Calculated properties

scheelite-type ScVO4 in No. 88 by HSE06 => V/N 10 Å³/atom [lab value: ScVO4 (I41/amd): volume = 11.72 Å³/atom (diffraction)]
TaMoCo3Ni3 in No. 38 by optB88-vdW => electronic DOS in a window of about ±0.2 eV centered on the Fermi energy 0.650 states/eV per atom
CsHgNO3Cl2 in P63/mmc, +1% biaxial strain in the (10-10) plane, other dimensions held by HSE06 => computed bandgap energy 4.6 eV [lab value: unstrained CsHgNO3Cl2 (P63/mmc): band gap = 3.1 eV]
Fe2CoNi in No. 123, (110) plane strained biaxially by -4.5%, remaining dimensions unchanged by PBEsol => average nearest-neighbor distance ⟨dNN⟩ 2.318 Å, d_min(Fe–first shell) 2.318 Å, longest Fe–X distance (X = first-shell neighbor) 2.811 Å
Bi6SeTe8 in No. 156 by rev-vdW-DF2 => V/N 34 Å³/atom
WCrNi in Imma, +2% biaxial strain in the (010) plane by optPBE-vdW => electronic DOS in a window of about ±0.2 eV centered on the Fermi energy 1.207 states/eV per atom, strain energy 11.41 meV per atom, mean in-plane normal stress in the tension-positive convention 6.946 GPa
BaLaBiZrO6 in No. 146 by SevenNet-0 (machine-learned potential) => formation energy per atom -2.7 eV per atom
MnNiTe in No. 160 by OFR2 (remark: doubtful: the gap is so narrow that the bands may be inverted) => electron effective mass 0.06 m0
GeCu3O4 in No. 7 by SevenNet-0 (machine-learned potential) => formation energy per atom -0.8 eV per atom
Ba3W2O9 in No. 166 by PBEsol => Voigt–Reuss–Hill shear modulus 61.58 GPa, VRH Young's modulus 156.2 GPa, elastic stiffness coefficient c11 223.5 GPa, elastic stiffness coefficient c12 75.04 GPa, elastic stiffness coefficient c13 64.14 GPa
BiCsSe2 in No. 166 by HSE06 => computed minimum direct energy gap 2.052 eV
C7H5IO2 in No. 4 by rMGGAC => electron effective mass 4.12 m0
W2CrMn3 in No. 166 by r2SCAN (remark: doubtful) => V/N 13 Å³/atom
bcc Ti by r2SCAN => mass density 4.618 g/cm3, average nearest-neighbor distance ⟨dNN⟩ 2.817 Å, a-axis lattice constant 3.253 Å, average distance from the Ti site to its 8 nearest neighbors 2.817 Å [lab value: density = 4.32 g/cm³ (β, bcc, high-temperature phase, actual measurement temperature unclear), a = 3.32 Å (bcc)]
Ti4CrMoFe2 in No. 123 by PBEsol => elastic stiffness coefficient c33 314.6 GPa, elastic stiffness coefficient c44 69.35 GPa, Hill-averaged Poisson ratio 0.328, polycrystalline longitudinal sound velocity 6.478 km s⁻¹, transverse elastic wave velocity in the polycrystal 3.274 km s⁻¹, θD from elastic constants 459.9 K
Sr2SnBi2 in Immm by PET-OMAD-S (machine-learned potential) => Voigt–Reuss–Hill shear modulus 18.73 GPa, VRH Young's modulus 47.69 GPa, Hill-averaged Poisson ratio 0.273, polycrystalline longitudinal sound velocity 2.920 km s⁻¹, transverse elastic wave velocity in the polycrystal 1.631 km s⁻¹, θD from elastic constants 167.5 K
CsVCl3 in No. 194, (0001) plane strained biaxially by +1.5%, remaining dimensions unchanged by vdW-DF2 (remark: doubtful: the run may have ended in a false, metastable or unconverged electronic or spin state) => magnetic moment per atom 0.5 Bohr magnetons per atom
NbW3Ni4Ge4 in Pm, +1.5% biaxial strain in the (001) plane, other dimensions held by r2SCAN => average nearest-neighbor distance ⟨dNN⟩ 2.440 Å, d_min(Ni–first shell) 2.311 Å, longest Ni–X distance (X = first-shell neighbor) 2.407 Å
Ta4ZrFe5 in No. 123, at 6 gigapascals by PET-OMat-S (machine-learned potential) => V/N 14 Å³/atom
NaK5P2 in No. 156 by HSEsol => computed minimum direct energy gap 0.896 eV
C6H5IN2 in No. 2 by r2SCAN+D3(BJ) => mass density 2.079 g/cm3, average nearest-neighbor distance ⟨dNN⟩ 1.202 Å, a-axis lattice constant 6.086 Å, unit-cell parameter b 7.418 Å, unit-cell parameter c 9.196 Å, average I-site bond length (first coordination sphere) 2.377 Å
C10H9N3 in No. 2, at 2 gigapascals by optB88-vdW => computed bandgap energy 2.5 eV
Ca2GeS4 in No. 11, +2.4% [001] uniaxial strain, lateral dimensions fixed by vdW-DF-cx => computed bandgap energy 2.1 eV
Mn2Ni4PtPd in No. 47, (001) plane strained biaxially by +1.5% by r2SCAN => electronic DOS in a window of about ±0.2 eV centered on the Fermi energy 0.548 states/eV per atom, spin polarisation near the Fermi level -31.99 %, largest single-site spin moment (m_max) 3.869 Bohr magnetons, strain energy 4.098 meV per atom, mean in-plane normal stress in the tension-positive convention 3.306 GPa